According to HSEsol, Ba2BiTaO6 in R-3 has a net moment of 0.00 μB/atom.
At the HSE06+D3 level, alpha-BiI in C2/m shows a calculated band gap of 1.08 eV. Experimentally, it has a band gap of 0.17 eV (roughly, a direct gap, at 80 K, by angle-resolved photoemission, on a single crystal).
At the PBE level, LuPd3S4 in Pm-3n shows a net moment of 0.00 μB/atom.
At the HSE06 level, HgIF in P-6m2 shows a net moment of 0.00 μB/atom.